Within DFT-PBEsol, Pb₃CdSn₂S₆ [Amm2, orthorhombic] (remark: without LO-TO splitting) is found to have a top optical phonon of 236 cm⁻¹. hexagonal Fe₃Sn was studied in DFT-r2SCAN, where its volume equals 14 Å³ per atom. Experiment gives it a volume of 13.98 Å³/atom (diffraction). Within DFT-r2SCAN, ScZrN₂ [P4/mmm, tetragonal] (-1.5% uniaxial strain along [110], other dimensions held) is found to have a density of states within about 0.2 eV of the Fermi level of 0.211 states/eV per atom, a mean Fermi velocity of 9.065 10⁵ m/s, an energy relative to the unstrained cell of 4.401 meV/atom and a uniaxial stress, positive in tension of -8.244 GPa. zinc-blende silicon carbide (+0.5% biaxial strain in the (111) plane) was studied in DFT-r2SCAN, where its volume equals 10 Å³ per atom. Measurements on unstrained SiC (F-43m) find a volume of 10.35 Å³/atom (diffraction). CaCoPtO₆ [P312, trigonal] was studied in DFT-PBEsol, where its volume equals 12 Å³ per atom. TaNbB₄ [Pmmm, orthorhombic] (1 + 1 superlattice) was studied in DFT-HSE06, where its density of states within about 0.4 eV of the Fermi level equals 0.279 states/eV per atom. Within DFT-r2SCAN, Y₂SSe₂ [Immm, orthorhombic] (+1.5% biaxial strain in the (100) plane) is found to have a calculated smallest direct gap of 1.935 eV. Within MACE-MPA-0 (machine-learned potential), Au₂InSn [Pm, monoclinic] is found to have an energy of formation of -0.2 eV per atom. Within DFT-r2SCAN, TaPt₆Sn [P4/mmm, tetragonal] is found to have a volume of 16 Å³ per atom. Within DFT-PBEsol, ScMo₂B₄ [Immm, orthorhombic] is found to have a bulk modulus of 278 GPa. Mg₃Ga [Pm3̄m, cubic] was studied in SCAN, where its density of states within about 0.2 eV of the Fermi level equals 0.366 states/eV per atom and its mean Fermi velocity equals 10.88 10⁵ m/s. Mg3Zn3GeS8 [C2/m] was studied in DFT-PBEsol, where its lowest optical phonon at the zone centre (negative if imaginary) equals -112.3 cm⁻¹. VRu₂ [Immm, orthorhombic] (+1.6% biaxial strain in the (100) plane) was studied in DFT-HSE06, where its density of states within about 0.2 eV of the Fermi level equals 0.876 states/eV per atom and its mean Fermi velocity equals 4.553 10⁵ m/s. Within DFT-PBEsol, YNi₃Au₂ [P6/mmm, hexagonal] is found to have an energy of formation of -0.4 eV per atom. Rb₂TeCl₄I₂ [I4/m, tetragonal] was studied in r²SCAN-L, where its hole mass (harmonic mean over directions) equals 1.396 m_e. Within r²SCAN+rVV10, Nb₃W₃AlSn [R3, rhombohedral] is found to have a volume of 17 Å³ per atom. Within DFT-HSE06, CdAg [R3̄m, rhombohedral] is found to have a density of states within about 0.2 eV of the Fermi level of 0.249 states/eV per atom. Sc₃InN₄ [I4/mmm, tetragonal] (+2% uniaxial strain along [001], other dimensions held) was studied in DFT-HSE06, where its calculated smallest direct gap equals 1.829 eV. TlMgAlI₂Br₄ [C2, monoclinic] was studied in DFT-HSE06, where its calculated band gap equals 3.9 eV. Within rev-vdW-DF2, CuAgIn₂Se₄ [I4̄, tetragonal] is found to have a volume of 27 Å³ per atom. Within DFT-PBEsol, Sr2Mn3As2O2 [I-4m2] is found to have a lowest optical phonon at the zone centre (negative if imaginary) of 89.44 cm⁻¹. cobalt(II) telluride [P6₃/mmc, hexagonal] (on the lattice of CrTe) was studied in optB86b-vdW, where its calculated band gap equals 0.0 eV. Within optB88-vdW, VAu₃ [Pm3̄m, cubic] is found to have a lowest optical phonon at the zone centre (negative if imaginary) of 71.66 cm⁻¹. Cs₂SeN₂ [R3̄m, rhombohedral] was studied in WC, where its energy of formation equals -0.7 eV per atom. CsRbCa₂As₂ [P4mm, tetragonal] was studied in DFT-HSE06, where its calculated smallest direct gap equals 2.245 eV and its hole mass (harmonic mean over directions) equals 0.989 m_e. Within SevenNet-0 (machine-learned potential), Nb₃Ru₄Cu [I4/mmm, tetragonal] is found to have a volume of 15 Å³ per atom. Ti₃Cu₂Zn [P4/mmm, tetragonal] (on the lattice of Sc3Cu2Zn) was studied in DFT-HSE06, where its density of states within about 0.2 eV of the Fermi level equals 0.489 states/eV per atom, its spin polarisation near the Fermi level equals 1.59 % and its largest spin moment on one atom equals 1.033 μB. VNbMoP₃ [R3, rhombohedral] (-1.6% biaxial strain in the (0001) plane) was studied in DFT-r2SCAN, where its lattice constant a equals 5.529 Å, its lattice constant c equals 9.740 Å, its density equals 6.429 g/cm³, its mean distance to the nearest neighbour equals 2.437 Å, its shortest distance from Nb to its first shell of neighbours equals 2.462 Å and its longest distance from Nb to its first shell of neighbours equals 2.483 Å. La₄Lu₂O₉ [P3̄m1, trigonal] was studied in DFT-r2SCAN (remark: without LO-TO splitting), where its top optical phonon equals 566 cm⁻¹. Zr5Zn [P4/mmm] was studied in DFT (LDA), where its volume equals 20 Å³ per atom. Pt2SiGe3 [Pn-3m] was studied in DFT-r2SCAN, where its energy of formation equals -0.3 eV per atom. Within DFT (LDA), Ni2CuGa [I4/mmm] (remark: doubtful: it includes the strain energy of another functional's geometry) is found to have an energy of formation of -0.3 eV per atom.